First-principles data

[r²SCAN] Ti4N3 in R-3m, interstitial F: change of the cell's net moment with one F atom added = 0.00 μB
[r²SCAN] SrMg6Si2 in C2/m: volume = 24 Å³/atom
[r2SCAN+U] KLaCr2O8 in P21/c, species: O2: energy to give off O2 = 1.92 eV per molecule, mass that the first step gives off as O2 = 8.8 %
[r²SCAN] pyrochlore Nd2Ti2O7 (remark: 4f moments left out): net moment = 0.0 μB/atom
[r²SCAN] InAlTe3(20-1) slab in Cc: surface energy = 0.4 J/m2
[HSE] Sr5Ga6O14 in P21/c: theoretical least direct gap = 4.81 eV
[r2SCAN+rVV10] Na3AuSe2 in R-3c: binding energy of a hydrogen-like donor = 200.8 meV, orbital radius of a hydrogen-like donor = 4.9 Å, static permittivity that screens a point charge = 7.4
[r²SCAN] orthorhombic SrPbO3(010) slab in Pnma: surface energy = 1.1 J/m2
[r2SCAN, quasi-harmonic to first order] Y3GaO6 in Cmc21: mean linear thermal expansion at 300 K by r2SCAN = 8.5 10⁻⁶/K, mean linear thermal expansion from 300 to 1000 K by r2SCAN = 9.8 10⁻⁶/K, mean Grüneisen parameter at 300 K by r2SCAN = 1.52, thermal pressure coefficient at 300 K by r2SCAN = 3.73 MPa/K; vs experiment: linear thermal expansion coefficient 10.7 10⁻⁶/K (polycrystal, 69.98% dense, 295 to 1273 K, dilatometry)
[derived from HSE06, and from the study of doping limits (r2SCAN+rVV10, against HSE06's band edges)] wurtzite InSb: span between the two doping limits = 1.84 eV
[r²SCAN] Th2AuZn3 in Fmmm: theoretical band gap = 0.0 eV
[r2SCAN+rVV10] stibnite Sb2S3 in Pnma, (201) surface: surface energy = 0.3 J/m2
[r²SCAN] Cu2V6O15 in P-1: volume = 12 Å³/atom
[r²SCAN] L12 Fe3Ga(111) slab: work function = 4.7 eV
[r2SCAN+rVV10] NaCl: energy of formation = -2.1 eV/atom; vs experiment: formation enthalpy -411.2 kJ/mol (298 K, Kubaschewski thermochemical tables)
[r²SCAN] Sc2CuGa8 in P4/mmm, (113) surface: surface energy = 0.8 J/m2